| compound | space group | system | functional | remark | highest zone-center phonon frequency [cm-1] | experiment |
|---|---|---|---|---|---|---|
| monoclinic Pt$_3$S$_8$Sn | C2/m, #12 | in the SnPt$_3$Se$_8$ lattice | rVV10 | without LO-TO splitting | 291 | - |
| orthorhombic InSc$_2$Zr | Pmm2, #25 | - | DFT-PBEsol | without LO-TO splitting | 235 | - |
| orthorhombic ordered In$_{0.5}$Ga$_{0.5}$N | Pmc2$_1$, #26 | - | DFT-PBEsol | without LO-TO splitting | 646 | - |
| rhombohedral GaIn$_3$P$_3$Sb | R3m, #160 | -1.5% [1$\bar{1}$00] uniaxial strain | PET-OMat-S (machine-learned potential) | without LO-TO splitting | 334 | - |
| tetragonal BaCu$_2$Mg$_2$ | I4/mmm, #139 | in the CaMg$_2$Cu$_2$ lattice | DFT-HSE06 | without LO-TO splitting | 284 | - |
| BaAuIn3 | I4mm | -2% biaxial strain in the (110) plane | DFT-PBEsol | without LO-TO splitting | 161 | - |
| monoclinic CdCu$_2$S$_2$SiTe$_2$ | C2, #5 | - | DFT-PBEsol | without LO-TO splitting | 459 | - |
| orthorhombic PtTi$_4$Zn | Cmmm, #65 | - | DFT-r2SCAN | without LO-TO splitting | 314 | - |
| rhombohedral Ca$_2$NbO$_6$Sc | R$\bar{3}$, #148 | - | SevenNet-l3i5 (machine-learned potential) | without LO-TO splitting | 778 | - |
| tetragonal ordered In$_{0.5}$Al$_{0.5}$Sb | P$\bar{4}$m2, #115 | (001) in-plane biaxial strain of +1.6% | DFT-r2SCAN | without LO-TO splitting | 314 | - |
| monoclinic Al$_2$Br$_4$HgPb | C2/m, #12 | - | DFT-PBEsol | without LO-TO splitting | 278 | - |
| NaCl-type strontium oxide | - | - | r2SCAN+D4 | without LO-TO splitting | 217 | highest zone-centre phonon = 227 cm⁻¹ (infrared dielectric response) |
| orthorhombic NbO$_5$V | Pmn2$_1$, #31 | (001) in-plane biaxial strain of +1.6% | DFT-PBEsol | without LO-TO splitting | 973 | - |
| monoclinic ordered Hf$_{0.25}$Zr$_{0.75}$B | Cm, #8 | - | DFT-PBEsol | without LO-TO splitting | 640 | - |
| triclinic AsCuO$_4$Pb | P$\bar{1}$, #2 | (001) in-plane biaxial strain of +1.5% | DFT-r2SCAN | without LO-TO splitting | 810 | - |
| MgAl2TiO6 | R-3 | - | DFT-PBEsol | without LO-TO splitting | 674 | - |